TaCoSi (space group Pnma), (012) surface plane, nonmagnetic calculation by GGA-PBEsol → work function 4.44 eV
Mg2AuInS4 (space group Pmn21) by r2SCAN meta-GGA → volume 23.4 Å³/atom
Zr3Os2Hg2 (space group R3), (11-20) surface plane by the study of adsorption in HSE06 (starting from r2SCAN's structures) → adsorption energy of H by HSE06 -1.37 eV
Cu3As (space group Pm-3m), (111) surface plane by the study of adsorption in HSE06+D4 (starting from r2SCAN's structures) → adsorption energy of S by HSE06+D4 -0.69 eV
Zr3CS4 (space group R-3m) by r2SCAN meta-GGA → density 4.19 g/cm³, energy above competing phases 137 meV/atom, cohesive energy 6.08 eV/atom, states at Fermi level 0.08 per eV per atom
Mg2AlNbO6 (space group R3), neutral O vacancy defect by DFT-LDA → change of the net moment by a vacancy 0.00 μB
InAl2Sb3 (space group Cmc21) by r2SCAN meta-GGA → formation energy -0.25 eV/atom
Nb2MoO3 (space group P4/mmm), (210) surface plane by GGA-PBEsol → surface energy 2.05 J/m2
RbNa2PO4 (space group I-42m) by r2SCAN meta-GGA → density 3.23 g/cm³, energy above competing phases 2 meV/atom, cohesive energy 4.57 eV/atom
Mg2Zr3Sb3 (space group P63/mcm) by r2SCAN+rVV10 → density 6.52 g/cm³, energy above competing phases 233 meV/atom, cohesive energy 4.21 eV/atom, states at Fermi level 0.71 per eV per atom
La2Pt6Si (space group P4mm), (001) surface plane by RPBE (remark: relaxed again to a volume 9% larger than its try's) → adsorption energy of O by RPBE -0.43 eV, adsorption energy of CO by RPBE -1.59 eV, adsorption energy of O less that of CO by RPBE 1.17 eV
CaGeO3 perovskite (space group Pnma) by HSE06 hybrid DFT → volume 10.3 Å³/atom [measured: volume 10.32 Å³/atom (diffraction)]
ScSbO4 (space group P-421m) by r2SCAN+rVV10 → magnetic moment 0.00 μB/atom
ZrPtGa2 (space group Cmcm) by r2SCAN meta-GGA → magnetic moment 0.00 μB/atom
GdIn7TeSe19 (space group P1) by r2SCAN+rVV10 (remark: the magnetic order is undecided) → magnetic moment 0.25 μB/atom
Zr2Ni2Cu5 (space group C2/m) by GGA-PBEsol → computed band gap 0.00 eV
MgAl2Te4 (space group I-4) by HSE06 hybrid DFT → computed least direct gap 2.98 eV, computed band gap with spin-orbit coupling 2.65 eV
HfNb4O8 (space group P63/mmc) by r2SCAN meta-GGA (remark: no self-trapped carrier was found) → electron self-trapping energy 0.00 eV
In3Hf6N4 (space group P-6m2) by r2SCAN meta-GGA → formation energy -1.22 eV/atom
Sc2VTe3 (space group P63/mcm) by r2SCAN+rVV10 → magnetic moment 0.00 μB/atom
SrAlGeN3 (space group Cc) by HSE06 hybrid DFT → magnetic moment 0.00 μB/atom
CdAl2SnN4 (space group Pc), N vacancy by the study of a defect in DD-RSH-CAM (with r2SCAN+rVV10's lattice and size correction) → distance of the anion vacancy's deepest level from a band edge, by DD-RSH-CAM 0.77 eV
LiIrGa2 (space group Fm-3m) by DFT-LDA → formation energy -0.53 eV/atom
LiBe2BO4 (space group Pnma), (120) surface by r2SCAN meta-GGA → surface energy 1.13 J/m2
Y2Sc4WN8 (space group Cm) by r2SCAN meta-GGA → formation energy -1.71 eV/atom
CaGa2SiO6 (space group P-1) by r2SCAN meta-GGA → shear modulus 59 GPa, Young's modulus 153 GPa
MnAlBO4 (space group Pnma) by r2SCAN+U → computed least direct gap 4.22 eV
YTa3O9 (space group Pmc21) by r2SCAN meta-GGA → shear modulus 80 GPa, Young's modulus 199 GPa
La12OCl34 (space group Pm), site: La5 by r2SCAN+U, at the excited state's structure → depth of Ce³⁺'s 5d level below the conduction band 1.00 eV
Ti4ReN5 (space group I4/m) by r2SCAN meta-GGA (remark: the magnetic order is undecided) → magnetic moment 0.01 μB/atom
LuScTi4Ni8Pd10 (space group P4mm), (001) surface, no spin by r2SCAN meta-GGA → surface energy 1.79 J/m2
CeIr3B (space group Cm), (001) surface plane by PET-MAD, on structures that it relaxed and DFT didn't (remark: on the CeIr2 side of (001), next to Ce and Ir) → barrier to splitting gaseous N2 by a learned potential, which relaxed the structures 0.58 eV, barrier to splitting adsorbed N2 by a learned potential, which relaxed the structures 1.90 eV, transition-state energy for splitting N2 by a learned potential, which relaxed the structures 0.58 eV, energy of N2's fragments side by side by a learned potential, which relaxed the structures 0.39 eV